Calculated properties

DFT (PBEsol) gives Co in Fm3̄m an elastic constant C12 of 201.8 GPa, an elastic constant C44 of 167.9 GPa, a largest spin moment on one atom of 1.585 μB, a Poisson's ratio (Hill average) of 0.295, a longitudinal speed of sound in a polycrystal of 6.556 km/s and a transverse speed of sound in a polycrystal of 3.537 km/s. As measured, it has a C12 of 160 GPa (298 K), a C44 of 92 GPa (298 K) and a Poisson's ratio of 0.337 (β (fcc), 298 K). As measured, Co (P63/mmc) has a transverse speed of sound of 3000 m/s. As measured, Co (cubic close-packed (fcc), nanocrystalline, Fm-3m) has an ordered moment of 1.8 μB (film, 21.6 nm, for Co, 300 K, SQUID magnetometry). As measured, Co (hcp, P63/mmc) has a longitudinal speed of sound of 5.798 km/s (polycrystal).

optB88-vdW gives C15 NaPt₂ a bulk modulus of 129 GPa.

SevenNet-0 (machine-learned potential) predicts that HfZrW₂Cr₂ in Imm2 (+1.6% uniaxial deformation along [010]) has an energy relative to the unstrained cell of 2.117 meV/atom and a uniaxial stress, positive in tension of 2.512 GPa.

DFT (PBEsol) gives Ga₃Al₃As₅Sb in P3m1 (biaxially strained by -2% in the (0001) plane) a strain normal to the (0001) plane of 1.068 %.

SCAN gives ZrMoC₂ in R3̄m (external pressure of 9 GPa) a density of states within about 0.2 eV of the Fermi level of 0.292 states/eV per atom and a mean Fermi velocity of 5.435 10⁵ m/s.

DFT (PBEsol) gives LaIr₃Ge₂ in P6/mmm a lattice constant a of 5.632 Å, a lattice constant c of 3.803 Å, a density of 13.68 g/cm³ and a mean distance to the nearest neighbour of 2.627 Å.

r2SCAN meta-GGA gives a freestanding sheet of MgSn₂O₃ (uniaxial strain of +1% parallel to the shortest primitive vector) a mean electron effective mass of 0.83 m_e.

DFT-LDA predicts that Cr₂Br₅ in C2/c has a formation energy of -0.9 eV/atom.

HSE06@PBE gives FeSi-type OsSi in P213 a calculated band gap of 1.0 eV. Measurements on it find a band gap of 0.34 eV (cubic FeSi type, 300 K).

r2SCAN+D3(BJ) gives MgZnNBr in R3m (external pressure of 1 GPa) a change in volume of -1.235 %.

r2SCAN meta-GGA gives Na₅NiSN₂ in P4/mmm a net magnetic moment of 0.1 μB/atom.

DFT (PBE) predicts that Pb₂Hg₃S₅ in I4̄m2 (biaxially strained by -1% in the (001) plane) has a calculated smallest direct gap of 0.577 eV.

PBEsol+D3 predicts that γ-AgI (biaxially strained by -1.5% in the (001) plane) has a calculated band gap of 1.2 eV. Experiment gives unstrained AgI (zincblende, F-43m) a band gap of 2.8 eV.

DFT-LDA predicts that Li2Fe2PAs in P4mm (-2.25% uniaxial strain along [001]) has a density of states within about 0.2 eV of the Fermi level of 0.555 states/eV per atom.

DFT (PBEsol) gives Mo₃CrN₄ in C2/m a volume of 9 Å³/atom.

HSE06@PBE gives ordered Mg₀.₅Zn₀.₅Se in Cm (biaxially strained by -0.8% in the (100) plane) a calculated smallest direct gap of 2.983 eV.

DFT (PBEsol) gives Ba₃HfZr₂O₉ in Cmmm (biaxially strained by -1.5% in the (001) plane) a longest distance from O to its first shell of neighbours of 2.106 Å and a strain normal to the (001) plane of 0.809 %.

vdW-DF-cx predicts that Pb₃Hg₂S₅ in C2/m has a mean electron effective mass of 0.28 m_e.

PET-OMAD-S (machine-learned potential) gives Hf₂TiSiO₈ in I4̄m2 (+1.2% shear deformation between [110] and [001]) an energy relative to the unstrained cell of 0.271 meV/atom and a shear stress of 0.672 GPa.

RPBE predicts that WTaS₄ in P3̄m1 (remark: doubtful: it includes the strain energy of another functional's geometry) has a formation energy of -0.8 eV/atom.

DFT (PBE) gives Ni₄Au₂Ge₇ in C2/m a largest spin moment on one atom of 0.000 μB.

PBEsol+D3(BJ) predicts that Ga₂Al₂PAs₃ in Cm (remark: doubtful: it includes the strain energy of another functional's geometry) has a formation energy of -0.3 eV/atom.

GFN1-xTB (tight binding) gives W a bulk modulus of 285 GPa. Experiment gives W (Im-3m) a bulk modulus of 311 GPa (bcc).

WC predicts that ordered LaSe₀.₇₅S₀.₂₅ in Pm3̄m (remark: doubtful) has a density of states within about 0.2 eV of the Fermi level of 0.633 states/eV per atom.

MACE-MPA-0 (machine-learned potential) gives kesterite Cu₂ZnSiS₄ in I4̄ a volume of 18 Å³/atom. In the lab, Cu2ZnSiS4 (Pmn21) shows a volume of 18.26 Å³/atom (296 K, diffraction).

DFT (PBEsol) predicts that BaSr₂Ti₃O₉ in P3̄m1 (remark: without LO-TO splitting) has a highest zone-center phonon frequency of 796 cm-1.

DFT (PBE) gives La6AlPb in P4/mmm a density of states within about 0.2 eV of the Fermi level of 1.440 states/eV per atom, a shear modulus (Hill average) of 21.25 GPa, a Young's modulus (Hill average) of 54.35 GPa, an elastic constant C11 of 60.03 GPa, an elastic constant C12 of 32.25 GPa and an elastic constant C13 of 31.38 GPa.

LAK gives Ba2PbTiO6 in Fm-3m (remark: doubtful) a hole mass (harmonic mean over directions) of 1.280 m_e.

DFT (PBEsol) gives ordered NiS₀.₅Se₀.₅ in P6̄m2 a bulk modulus of 148 GPa.

PET-MAD-S 1.6 (machine-learned potential) gives AuAg₂CuIn₁₂ in Pmm2 (external pressure of 0.5 GPa) a volume of 24 Å³/atom.

PBE+D3(BJ) predicts that Ta₂Re₂S₅Te₃ in Cm has a formation energy of -0.7 eV/atom.

PET-OMAD-S (machine-learned potential) gives B1 LiCl a volume of 16 Å³/atom. Experimentally, LiCl (Fm-3m) has a volume of 17.00 Å³/atom (diffraction).